Formula & Symmetry & Case & Functional & Remark & Result & experiment \\
\hline
Zr2N2S & No. 194 & - & PET-MAD-S 1.6 (machine-learned potential) & - & Voigt–Reuss–Hill shear modulus 56.89 GPa; Hill-averaged Young's modulus 152.5 GPa; C11 253.0 GPa; C12 158.6 GPa; C13 89.58 GPa; C33 260.3 GPa & - \\
FeCoNi2 & No. 160 & external pressure of 1.5 GPa & DFT (PBEsol) & - & cell volume per atom 11 Å³ per atom & - \\
ErNi6Ge4 & No. 187 & - & DFT (PBE) & - & cell volume per atom 14 Å³ per atom & - \\
Ta2Nb4C3 & C2/m & C2/m order with 50% unlike pairs & MACE-MPA-0 (machine-learned potential) & - & enthalpy of formation -0.6 eV/atom & - \\
Al2AsSb & P-4m2 & - & DFT-LDA & - & C13 48.96 GPa; C33 96.70 GPa; C44 44.59 GPa; ν_H 0.272; hardness (Vickers, empirical estimate) 5.278 GPa; aggregate compressional wave velocity V_P 5.206 km/s & - \\
GaInP2 & P3m1 & - & GW (G₀W₀@LDA) & - & calculated band gap 1.3 eV & GaInP2 (phase not stated): band gap = 1.83 eV (p-type) \\
Ge8SSe7 & No. 8 & +2.4% equibiaxial strain in (001) & optB88-vdW & doubtful & orientationally averaged effective hole mass (harmonic average) 0.493 mₑ & - \\
MnNiF4 & No. 65 & +0.75% equibiaxial strain in (100) & DFT (PBEsol) & - & maximum first-shell bond length around nickel 2.036 Å; out-of-plane strain ε_⊥ for the (100) orientation -0.443 % & - \\
NaLiMg2F6 & No. 38 & - & PET-OMat-S (machine-learned potential) & - & cell volume per atom 11 Å³ per atom & - \\
KO3Cl & No. 62 & applied [001]–[100] shear of +2.25% & HSE06@PBE & doubtful: the step to a band edge, which was taken from another method's bands, may not hold here & calculated band gap 7.4 eV & unstrained KO3Cl (P21/m): band gap = 8.0 eV (reflection and photoemission yield spectra) \\
elemental silver (Ag) & No. 225 & - & DFT (PBE) & - & ν_H 0.359; aggregate compressional wave velocity V_P 3.608 km/s; polycrystalline shear wave velocity 1.690 km/s; θ_D from elastic constants 217.0 K & Poisson's ratio = 0.367 (isotropic), longitudinal speed of sound = 3.65 km/s (polycrystal, 295 K), transverse speed of sound = 1.59 km/s (293 K, isotropic solid), Debye temperature = 215 K (representative value) \\
SiSn & No. 8 & -3% axial strain along [010] at fixed cross-section & GFN1-xTB (tight binding) & - & energy difference ΔE with respect to the unstrained lattice 8.587 meV per atom; axial stress under uniaxial loading (tensile positive) -3.245 GPa & - \\
bismuth manganite (BiMnO3) & No. 160 & - & DFT (PBE) & - & average DOS within approximately ±0.2 eV of the Fermi level 0.131 states/eV per atom; spin polarisation in the vicinity of the Fermi level 99.99 %; maximum spin magnetic moment on a single atom 3.681 Bohr magnetons & BiMnO3 (monoclinic perovskite, C2): ordered moment = 3.2 μB (for Mn, 20 K, neutron powder diffraction) \\
open-framework silicon (Si24) & - & - & GW (G₀W₀@PBE) & doubtful: the step to a band edge, which was taken from another method's bands, may not hold here & calculated direct gap E_g,dir 1.082 eV & smallest direct gap = 1.51 eV (single crystal, optical absorption) \\
ScInGeS & No. 156 & - & r2SCAN+rVV10 & without LO-TO splitting & highest Γ-point phonon frequency 289 cm^-1 & - \\
Ti5SnC6 & No. 12 & - & SevenNet-0 (machine-learned potential) & - & Voigt–Reuss–Hill shear modulus 126.7 GPa; Hill-averaged Young's modulus 322.2 GPa & - \\
CaFCl & No. 194 & +1.5% axial strain along [1-100] at fixed cross-section & HSE06@PBE & - & calculated band gap 7.1 eV & - \\
SbB4As5 & No. 160 & - & GFN1-xTB (tight binding) & - & calculated band gap 0.0 eV & - \\
InGa2AlAs4 & No. 6 & - & PET-OMAD-S (machine-learned potential) & - & cell volume per atom 24 Å³ per atom & - \\
W4CoNi & R-3m & - & EAM (force field) & doubtful: it relaxed to a cell whose proportions differ from the given one's by over 8% & lowest zone-center optical phonon frequency (negative if imaginary) 65.25 cm^-1 & - \\
ScBi2InO6 & No. 148 & - & DFT (PBEsol) & - & static ε_r 42 & - \\
Sr2HfRuO6 & No. 87 & +2.4% [100] uniaxial strain & RPBE & - & net magnetization 0.2 μB per atom & - \\
Lu2Zr3Al3 & No. 38 & - & DFT (PBE) & - & average DOS within approximately ±0.2 eV of the Fermi level 0.816 states/eV per atom & - \\
AgCu2Co2 & No. 160 & - & DFT (PBE) & - & density 9.100 g/cm3; average nearest-neighbor distance ⟨d_NN⟩ 2.559 Å; lattice parameter a 2.618 Å; c 32.55 Å; mean bond length between the Co site and its 12 nearest neighbours 2.613 Å & - \\
fluorite titania & No. 225 & - & PW91 & - & calculated band gap 1.1 eV & TiO2 (phase not stated): band gap = 3.2 eV (bulk) \\
PtNi3Ge4 & No. 6 & - & DFT (PBEsol) & - & shortest Ni–neighbor distance in the first coordination shell 2.300 Å; maximum first-shell bond length around nickel 2.844 Å & - \\
RuNiSi2 & No. 31 & - & MACE-MPA-0 (machine-learned potential) & - & enthalpy of formation -0.6 eV/atom & - \\
BaHfGe2Cl & No. 9 & - & DFT (PBEsol) & - & average DOS within approximately ±0.2 eV of the Fermi level 0.406 states/eV per atom & - \\
ReAg & No. 65 & - & DFT (r2SCAN) & without LO-TO splitting & highest Γ-point phonon frequency 185 cm^-1 & - \\
yttrium niobate (YNbO4) & No. 115 & - & DFT (PBEsol) & doubtful & conduction-band effective mass 0.60 mₑ & - \\
HfGe2SiO8 & No. 6 & -0.8% equibiaxial strain in (001) & DFT (PBEsol) & - & cell volume per atom 10 Å³ per atom & - \\
LiCaP & P-62m & +2% biaxial strain in the (0001) plane & DFT (PBEsol) & - & calculated direct gap E_g,dir 1.298 eV & - \\